DFT results

Experimentally, unstrained AlPO4 (P3221) has an electronic permittivity of 2.32 (in the basal plane, optical value quoted from Weber's handbook). Experimentally, unstrained AlPO4 (berlinite) has a refractive index of 1.529 (at 589 nm, single tabulated index). At the r2SCAN+D4 level, AlPO4 in I-4 (+2% biaxial strain in the (001) plane, other dimensions held) shows a mean electronic relative permittivity of 2.053, a long-wavelength refractive index (mean over directions) of 1.433 and a birefringence (extraordinary less ordinary index) of 0.000. At the AM05 level, PbHfBa2O6 in I4/m shows a mean electronic relative permittivity of 5.173, a long-wavelength refractive index (mean over directions) of 2.274 and a birefringence (extraordinary less ordinary index) of 0.022. Experimentally, ScN (Fm-3m) has an electronic permittivity of 8.3 (film, spectroscopic ellipsometry) and a refractive index of 2.46. At the LDA level, h-ScN in P63/mmc (remark: doubtful) shows a mean electronic relative permittivity of 8.486 and a long-wavelength refractive index (mean over directions) of 2.913. At the PBE level, MgSnN2 in I-42d (remark: doubtful) shows a mean electronic relative permittivity of 6.525 and a long-wavelength refractive index (mean over directions) of 2.554. At the PBE level, InSc2YN4 in I4/mmm (-3% uniaxial strain along [110]) (remark: doubtful) shows a mean electronic relative permittivity of 10.37 and a long-wavelength refractive index (mean over directions) of 3.220. At the r2SCAN level, ordered Mg0.5Zn0.5O in P-4m2 shows a mean electronic relative permittivity of 3.448 and a long-wavelength refractive index (mean over directions) of 1.857. According to PBEsol, Al3InP2As2 in Pmm2 (+3% biaxial strain in the (010) plane) (remark: doubtful) has a mean electronic relative permittivity of 10.15. At the PBEsol level, HgAg2I4 in I-4 (+1.2% biaxial strain in the (001) plane) (remark: doubtful) shows a mean electronic relative permittivity of 6.018 and a long-wavelength refractive index (mean over directions) of 2.453.